Calculated properties

ordered In0.8Al0.2P0.8Sb0.2 (Cm, no. 8) | TPSS (remark: doubtful: it includes the strain energy of another functional's geometry) | formation energy: -0.21 eV/atom
V2InO4 (I4_1/amd, no. 141) | PBE+U | formation energy: -2.22 eV/atom
Tl2MoO6 (P-31m) | DFT-PBEsol | formation energy: -1.18 eV/atom
CeFeSi (P4/nmm, no. 129) | DFT-PBEsol | formation energy: -0.63 eV/atom
rutile HfO2 | SevenNet-0 (machine-learned potential) | formation energy: -3.57 eV/atom [experimental value: HfO2 (phase not stated): formation enthalpy -1114 kJ/mol (298 K)]
WRe3O12 (Pmm2, no. 25) | BLYP (remark: doubtful: it includes the strain energy of another functional's geometry) | formation energy: -1.76 eV/atom
Cd2SnCuO4 (Pmm2, no. 25) | DFT-PBEsol (remark: doubtful: it includes the strain energy of another functional's geometry) | formation energy: -0.90 eV/atom
VN (P6_3mc, no. 186) | DFT-r2SCAN (remark: doubtful: it includes the strain energy of another functional's geometry) | formation energy: -0.98 eV/atom [experimental value: VN (Fm-3m): formation enthalpy -52 kcal/mol (298 K)]
chalcopyrite AgGaSe2 | PBE+D3(BJ) (remark: doubtful: it includes the strain energy of another functional's geometry) | formation energy: -0.39 eV/atom [experimental value: formation enthalpy -239.4 kJ/mol (298 K, EMF)]
AgLi3Se2 (Cmme, no. 67) | DFT-PBEsol | formation energy: -0.66 eV/atom
K4P3 (Cmcm, no. 63) | DFT-PBEsol | formation energy: -0.46 eV/atom
K3P (P63/mmc) | DFT-r2SCAN | formation energy: -0.34 eV/atom
Ga5AlP6 (Cm, no. 8) | DFT-PBE | formation energy: -0.45 eV/atom
Zr3NbO8 (R-3m, no. 166) | rSCAN (remark: doubtful: it includes the strain energy of another functional's geometry) | formation energy: -3.42 eV/atom
HgBr (Fm-3m, no. 225) | r²SCAN+D3(BJ) | formation energy: -0.33 eV/atom [experimental value: Hg2Br2 (I4/mmm): formation enthalpy -206.9 kJ/mol (compiled standard thermodynamic table)]
fluorite-type GeO2 | DFT-r2SCAN | formation energy: -1.10 eV/atom [experimental value: GeO2 (phase not stated): formation enthalpy -128.6 kcal/mol (298 K)]
ordered MnSe0.5Te0.5 (P-6m2, no. 187) | MACE-MPA-0 (machine-learned potential) | formation energy: -0.26 eV/atom
Hf2Ti2CN3 (R3m, no. 160) | LAK (remark: doubtful: it includes the strain energy of another functional's geometry) | formation energy: -1.62 eV/atom
ZnSnGe2O4 (Cm, no. 8) | rev-vdW-DF2 | formation energy: -1.25 eV/atom
PtNi3Ge2Si2 (Pm, no. 6) | AM05 | formation energy: -0.47 eV/atom
CoNiGeSi (Pmn2_1, no. 31) | DFT-PBE (remark: doubtful: it includes the strain energy of another functional's geometry) | formation energy: -0.36 eV/atom
CaYCo4O7 (C2) | PBE+U | formation energy: -2.08 eV/atom
Cu4CrF7 (R3m, no. 160) | PBE+U | formation energy: -1.78 eV/atom
Ga4AlBAs6 (Cm, no. 8) | DFT-PBEsol | formation energy: -0.19 eV/atom
Li2AgSn (Fm-3m) | PET-OMat-S (machine-learned potential) | formation energy: -0.32 eV/atom
MnTi2O5 (Cmcm, no. 63) | PBE+U | formation energy: -3.15 eV/atom
AlBAs2 (P-3m1, no. 164) | SevenNet-0 (machine-learned potential) (remark: doubtful: it includes the strain energy of another functional's geometry) | formation energy: 0.06 eV/atom
SrPbTi2O6 (P4/mmm) | MACE-MPA-0 (machine-learned potential) | formation energy: -2.87 eV/atom
CuZrWO6 (P4_2nm, no. 102) | DFT-PBEsol | formation energy: -2.18 eV/atom
Lu2MnAg5B2 (P4/mbm, no. 127) | DFT-PBE | formation energy: 0.20 eV/atom
L12 PdCu3 (Pm-3m), started as Pm-3m | PET-MAD-S 1.6 (machine-learned potential) | formation energy: -0.10 eV/atom
CuWMoAl (F-43m) | SevenNet-l3i5 (machine-learned potential) | formation energy: 0.13 eV/atom